How well do first-principles methods describe NaBaP3O9·3H2O (P-1)?

Density. Calculations give 2.78 g/cm³ with r2SCAN0 and 2.75 g/cm³ with r²SCAN. Experiment gives 2.771 g/cm³ (single crystal, X-ray density).

Volume. Calculations give 11.72 Å³/atom with r2SCAN0 and 11.83 Å³/atom with r²SCAN. Experiment gives 11.88 Å³/atom (diffraction).